DFT results

alpha-germanium(II) telluride, pressurized to 0.5 GPa by PBE -> volume 27.5 Å³ per atom [experiment: GeTe (Fm-3m) at ambient pressure: volume = 27.16 Å³/atom (diffraction)]
alpha-alane (aluminum trihydride) by MACE-MPA-0 (machine-learned potential) -> volume 8.9 Å³ per atom [experiment: AlH3 (Pnnm): volume = 9.52 Å³/atom (293 K, diffraction)]
LiAlSi (F-43m), -2% biaxial strain in the (110) plane by LDA -> volume 16.3 Å³ per atom [experiment: unstrained LiAlSi (F-43m): volume = 17.38 Å³/atom (diffraction)]
rutile ruthenia by PBEsol -> volume 10.3 Å³ per atom [experiment: volume = 10.46 Å³/atom (diffraction)]
germanium carbide (R-3m), (0001)-plane biaxial strain: +1.2% by MACE-MPA-0 (machine-learned potential) -> volume 13.1 Å³ per atom
As1 B2 N1 (P-4m2), (001)-plane biaxial strain: +1% by r²SCAN+rVV10 -> volume 9.7 Å³ per atom
hexagonal Na3P (P63/mmc), -2% biaxial strain in the (0001) plane by PBEsol+D3(BJ) -> volume 20.8 Å³ per atom [experiment: unstrained Na3P (P63/mmc): volume = 23.32 Å³/atom (165 K, diffraction)]
Ni2AgIn (Fm-3m) by LDA -> volume 13.7 Å³ per atom